Computed values

MACE-MPA-0 (machine-learned potential) gives rhombohedral InAlGa2O6 in R3 an alloy formation enthalpy from the R-3 parent compounds GaAlO3 and GaInO3 of 28.22 meV atom⁻¹.

DFT-PBE gives the (110) double perovskite MoZnBa2O6 surface (8.7 Å thin film) a surface energy σ of 0.71 J/m2.

HSE06@PBE gives the (100) tetragonal Pb2SSe surface in P4/nmm (8.6 Å thin film) a VBM depth below vacuum of 4.94 eV.

PBE+D3(BJ) gives Si on the Ga site (site 3 of 8) in trigonal Ga4Te2SeS in P3m1 (doped with 4.17% silicon) an a-axis length of 3.891 Å, a lattice constant c of 32.02 Å, an average nearest-neighbor distance at the 4-coordinate dopant site of 2.542 Å and a relative change in volume per atom of -0.601 %.

HSE06@PBE predicts that an isolated sheet of monoclinic BiSb3Se2Te4 in Pm (N = 2 layers) has a VBM depth below vacuum of 4.85 eV.

DFT (LDA) predicts that a sheet of α-SnO in P4/nmm (1 layer) has a VBM depth below vacuum of 5.48 eV. Experiment gives SnO (P4/nmm) an ionisation energy of 4.65 eV (film, p-type, measured in air, photoelectron spectroscopy in air).

PBE+D3(BJ) predicts that rhombohedral BiI3 in R-3 has a mean atomic volume of 42.2 Å³/atom. Measurements on it find a volume of 42.23 Å³/atom (diffraction).

MACE-MPA-0 (machine-learned potential) predicts that Mg3Sn in P63/mmc has an elastic constant C44 of 11.61 GPa, an isotropic Poisson ratio (VRH) of 0.356, a longitudinal sound velocity vl (polycrystalline) of 4.148 km/s, a shear sound speed (polycrystalline) of 1.963 km/s and a Debye temperature derived from elastic moduli of 232.0 K.

HSE06@PBE predicts that the (010) monoclinic Al2GeSiO7 surface in Cm (3.9 Å thin film) has a calculated Eg of 2.96 eV.

DFT-PBE predicts that B2 AlCo has a bulk modulus of 180 GPa. In experiments on it, the bulk modulus is 162 GPa (CsCl type).

DFT (LDA) predicts that the (11-20) rhombohedral Sr2N surface in R-3m (7.6 Å thin film) has an electron affinity of 0.95 eV.

DFT (LDA) gives the (101) tetragonal Pt2Si surface (9.8 Å thin film) (remark: doubtful: it includes the strain energy of another functional's geometry) a surface energy σ of 1.60 J/m2.